Calculated properties

HSE12 predicts that an ultrathin sheet of IrS₄Sn [No. 12] (4 layers) has a theoretical band gap of 0.00 eV.

r2SCAN+rVV10 gives CrPt3 [P63/mmc] an energy of formation of -0.29 eV per atom.

HSE06 predicts that Cd₅SSe₂Te₂(010) surface [No. 8] (8.8 Å film) has a theoretical band gap of 2.20 eV.

PET-MAD-S 1.6+D3(BJ) (machine-learned potential) gives MgSe₄Ta₂ [No. 58] a shear modulus (Hill average) of 52.99 GPa, a Young's modulus (Hill average) of 130.2 GPa, a highest zone-centre vibration of the computed cell of 318.9 cm⁻¹, a Poisson's ratio (Hill average) of 0.228, a longitudinal speed of sound in a polycrystal of 4.270 km/s and a transverse speed of sound in a polycrystal of 2.534 km/s.

BEEF-vdW predicts that HfGaAlTl [F222] has a density of states within about 0.4 eV of the Fermi level of 0.303 states/eV per atom and an energy of mixing from HfGaAl2 and HfGaTl2 in the I4/mmm structure of 48.42 meV/atom.

r2SCAN gives the (10-11) surface of Sr4Pt2Au [R-3m] (8.8 Å film) a surface energy of 0.56 J/m².

LDA gives AuGa₅Ti₆(001) surface [No. 71] (11.8 Å film) a density of states within about 0.2 eV of the Fermi level of 0.965 states/eV per atom.

Measurements on Be2C (Fm-3m) find a volume of 6.77 Å³/atom (diffraction). r2SCAN+D3(BJ) gives Be2C [Fm-3m] a volume of 6.7 Å³ per atom.

LDA predicts that As₅Sb₃Se₁₂ [No. 6] (remark: doubtful: it includes the strain energy of another functional's geometry) has an energy of mixing from Sb2Se3 and As2Se3 in the Pnma structure of 13.24 meV/atom.

PBEsol gives Ge₂MnVZr₂ [No. 115] (remark: doubtful) a density of states within about 0.2 eV of the Fermi level of 0.556 states/eV per atom, a spin polarisation near the Fermi level of 13.30 %, a shear modulus (Hill average) of 73.11 GPa, a Young's modulus (Hill average) of 188.5 GPa, an elastic constant C11 of 203.7 GPa and an elastic constant C12 of 150.4 GPa.

HSE06 predicts that Sn₄Ti₆Y [No. 166] has a density of states within about 0.4 eV of the Fermi level of 0.831 states/eV per atom.

r2SCAN+D3(BJ) predicts that Ru2Cl5I [Amm2] has a density of states within about 0.4 eV of the Fermi level of 0.680 states/eV per atom.

PET-OMat-S (machine-learned potential) gives GeInLa₂ [No. 38] a volume of 30.0 Å³ per atom.

r2SCAN gives Pb₃SeSn₂Te₄ [No. 44] an energy of formation of -0.43 eV per atom.

r2SCAN predicts that CaCl₂I₄RbV [No. 5] has a mean distance from Cl to its nearest neighbour of 2.389 Å and a mean distance from I to its nearest neighbour of 2.807 Å.

HISS gives FeGeSc₂Si [No. 44] (remark: doubtful: it includes the strain energy of another functional's geometry) an energy of mixing from FeSc2Si2 and FeSc2Ge2 in the Immm structure of 162.8 meV/atom.